At the optB88-vdW level, GeSb2Se2Te2 in R3m (remark: doubtful: the gap is so narrow that the bands may be crossed or inverted) shows a calculated band gap of 0.1 eV. At the HSE06@PBE level, a sheet of ordered In0.5Ga0.5Se in R3m (4 layers thick) (remark: doubtful) shows an electron affinity of 4.2 eV. At the DFT-PBE level, the neutral point defect V_Al (site 2 of 2) in ordered Sc0.25In0.375Al0.375N in Cmm2 (32-atom host supercell) shows a mean outward shift of the defect site's first shell of neighbours of 0.481 Å and a largest shift of a host atom of 0.534 Å. At the LDA (VWN) level, half-Heusler NiMnSb in F-43m (remark: doubtful: the average over energy may be far from the value at the Fermi level itself, and can even change the other way) shows a spin polarisation near the Fermi level of 55.23 %. According to DFT-PBE, a neutral Nb vacancy in ZrNb2CN2 in I4/mmm (30-atom cell, from the pure elements) (remark: doubtful: it includes the strain energy of another functional's geometry) has a formation energy of 1.5 eV. At the DFT-PBEsol level, the (11-20) surface plane of FePtNi in P3m1 (4.0-Å-thick slab) shows a magnetic moment of 1.4 μB per atom. According to DFT-PBEsol, the point defect Pb_Li (3-fold site) in octalithium stannate (Li8SnO6) in R-3 (doped with 12.5% lead) (remark: doubtful: the moment doesn't fit the electron count, so bands are partly filled on this k-mesh) has a net spin moment of the cell of 0.664 μB and a largest spin moment on one atom of 0.094 μB. At the DFT-PBE level, the neutral point defect V_N (site 1 of 4) in ordered Hf0.5Zr0.25Ti0.25N in Pmm2 (32-atom supercell, referenced to the pure elements) shows a formation energy of 3.3 eV. At the vdW-DF level, the point defect Cl_C (next to 1 Nb and 5 Ta) in ordered Ta0.75Nb0.25C in Cmmm (1/16 substitution) (remark: doubtful: it includes the strain energy of another functional's geometry) shows a substitution energy of 3.0 eV. At the hybrid DFT (HSE06) level, the neutral point defect As_Ga in Ga2AlAs3 in Cm (30-atom host supercell) shows a calculated gap between filled and empty levels of 0.990 eV. According to DFT (LDA), Pt substituting for Cu (site 1 of 2) in Cu2ZnGeSe4 in I-4 (1 in 8) has a substitution energy of 1.2 eV. According to DFT-PBE, the (11-20) surface plane of ordered Cs0.5Na0.5F in R-3m (7.6-Å-thick slab) has an electron affinity of 0.9 eV. According to PET-OMat-S+D3(BJ) (machine-learned potential), 1T-SnSe2 in P-3m1 has a volume of 26 Å³ per atom. When it is measured, the volume is 25.74 Å³/atom (diffraction). At the WC level, LaGe2NbO8 in I-4m2 (remark: doubtful: it includes the strain energy of another functional's geometry) shows a formation energy of -2.3 eV per atom. At the r2SCAN+rVV10 level, a sheet of NiPS4 in C2/m (1 monolayer) shows a density of states within about 0.2 eV of the Fermi level of 0.267 states/eV per atom and a largest spin moment on one atom of 0.863 μB. According to HSE06@PBE, ordered GaSe0.5S0.5 in P-3m1 has a calculated band gap of 2.0 eV. According to PET-MAD-S 1.6 (machine-learned potential), the (1 0 0) surface plane of Ti4MoN5 in C2/m (17.2-Å-thick slab) has a surface energy of 2.8 J/m². According to r2SCAN+rVV10, the (1 0 0) surface plane of TiMo2RuN2 in Imm2 (6.3-Å-thick slab) has a density of states within about 0.2 eV of the Fermi level of 0.596 states/eV per atom. According to optB86b-vdW, the neutral point defect V_S in Pb3S2Se in Immm (30-atom host supercell) has a calculated widest gap near the Fermi level of 0.269 eV and a calculated gap between filled and empty levels of 0.269 eV. According to HSE03, the (11-20) surface plane of ordered InP0.4As0.2Sb0.4 in R3m (8.7-Å-thick slab) has a calculated smallest direct gap of 1.322 eV. According to vdW-DF-cx, the (11-20) surface plane of CoCu in P-6m2 (6.2-Å-thick slab) has a work function of 4.4 eV. At the DFT (r2SCAN) level, ordered Cd0.75Hg0.25Se0.5S0.5 in Pm (remark: doubtful: it includes the strain energy of another functional's geometry) shows a formation energy of -0.6 eV per atom. According to DFT (r2SCAN), the (0 1 0) surface plane of CoAl6 in Immm (5.6-Å-thick slab) has a calculated band gap of 0.0 eV. According to DFT-PBEsol, the (0 1 0) surface plane of AlB3N2P2 in Cm (7.6-Å-thick slab) has a surface energy of 0.7 J/m². At the PET-OMat-S (machine-learned potential) level, ordered PbCdSnTe0.5Se2.5 in Cm shows a formation energy of -0.5 eV per atom. According to DFT-PBE, the neutral point defect V_Mg (site 2 of 3) in Mg5ZnO6 in C2/m (36-atom supercell, referenced to the pure elements) has a formation energy of 7.5 eV. At the DFT (r2SCAN) level, ordered Ti0.5Zr0.5N in P4/mmm shows a lattice constant a of 3.139 Å, a lattice constant c of 4.434 Å, a density of 6.352 g/cm³, a mean distance to the nearest neighbour of 2.217 Å and a shortest distance between two atoms of 2.217 Å. According to DFT-PBE, Ga2AlAsSb2 in P3m1 has a bulk modulus of 51 GPa. At the optB88-vdW level, the (0 1 0) surface plane of ordered W0.6Mo0.4 in Fmmm (8.9-Å-thick slab) (remark: doubtful: it includes the strain energy of another functional's geometry) shows a surface energy of 3.2 J/m². At the DFT-PBEsol level, the (11-20) surface plane of InAlO3 in R3m (4.9-Å-thick slab) shows an ionization energy of 6.1 eV. According to DFT-PBEsol, the neutral point defect V_Sb (site 2 of 3) in BiSb3Te6 in Cm (30-atom supercell, referenced to the pure elements) has a formation energy of 1.2 eV. At the DFT (r2SCAN) level, the point defect Sn_Sb in trisodium antimonate (Na3SbO4) in P-43n (1/4 substitution) shows a net spin moment of the cell of 1 μB and a largest spin moment on one atom of 0.178 μB.